DFT results

| crystal | symmetry | theory | shear modulus [GPa] | Young modulus [GPa] | experiment |
|---|---|---|---|---|---|
| GdGa3 | P63/mmc | r²SCAN | 50 | 124 | - |
| Mn1 Ni4 Zn3 | I4/mmm | r²SCAN | 50 | 135 | - |
| Ir2 Pd1 | Immm | r²SCAN | 153 | 394 | - |
| Ag1 As1 Ge1 Se1 | R3m | r²SCAN | 20 | 55 | - |
| Fe1 Ru16 Si15 | Fm-3m | r²SCAN | 114 | 301 | - |
| CuIn3P2Te2 | Cmm2 | r²SCAN | 26 | 67 | - |
| Sc5 Si1 Te5 | Cm | r²SCAN | 37 | 90 | - |
| N16 Pa15 Pb1 | Im-3m | GGA-PBEsol | 85 | 227 | - |
| K1 S2 Zr1 | R-3m | r²SCAN | 39 | 96 | - |
| Rb2V3O8 | P4bm | r²SCAN | 22 | 56 | - |
| Cd2 Ge2 P1 Sb3 | C2 | r2SCAN+rVV10 | 26 | 67 | - |
| Sb8 Se3 | R-3m | r2SCAN+rVV10 | 24 | 59 | - |
| Cr1 Pd1 Ti2 | Fm-3m | r²SCAN | 63 | 169 | - |
| MoAlB MAB phase | Cmcm | r²SCAN | 154 | 377 | shear modulus = 151.2 GPa (layered orthorhombic MoAlB, ceramic, 300 K, resonant ultrasound spectroscopy), Young's modulus = 372.9 GPa (layered orthorhombic MoAlB, ceramic, 300 K, resonant ultrasound spectroscopy) |
| Ba1 I6 K4 | R-3c | r2SCAN+rVV10 | 4 | 11 | - |
| N32 Tc1 Zr31 | Pm-3m | GGA-PBEsol | 159 | 400 | - |
| Ag20 Au15 Zr1 | Pmm2 | r²SCAN | 27 | 76 | - |
| Nb8 O14 Ra1 | Pbam | r²SCAN | 114 | 286 | - |
| Ge2 Pt1 Y3 | Pnma | r²SCAN | 46 | 116 | - |
| Hg1 N2 Ti3 | P63/mmc | r²SCAN | 111 | 277 | - |
| Sb3 Ti4 | I-43d | r²SCAN | 63 | 158 | - |
| Na2BrCl | R-3m | r2SCAN+rVV10 | 16 | 40 | - |
| hexagonal tantalum diboride | - | r²SCAN | 210 | 516 | shear modulus = 228 GPa (powder), Young's modulus = 478 GPa (ceramic, 298 K, extrapolated to zero porosity) |
| Ti6Al2O | Fm-3m | r²SCAN | 63 | 165 | - |
| Ca1 S1 Te1 Zn1 | R3m | r2SCAN+rVV10 | 5 | 15 | - |
| Ca2 Fe7 O11 | C2/m | r2SCAN+U+rVV10 | 77 | 202 | - |
| Ba1 Bi2 S4 | P-6 | r2SCAN+rVV10 | 27 | 69 | - |
| CsHgTe | C2/m | r²SCAN | 4 | 10 | - |
| Ba6Ca7 | R-3m | GGA-PBEsol | 6 | 16 | - |
| Cd3ClF5 | P2/m | r2SCAN+rVV10 | 23 | 64 | - |
| Er3OS2F3 | Cc | r²SCAN | 62 | 158 | - |
| BiSb3Te6 | R-3m | r2SCAN+D4 | 18 | 45 | BiSb3Te6 (alloy, R-3m): shear modulus = 20 GPa (ultrasonic pulse-echo); Bi0.5Sb1.5Te3 (alloy, R-3m): Young's modulus = 40.1 GPa (polycrystal, mechanically alloyed, spark plasma sintered, nanoindentation) |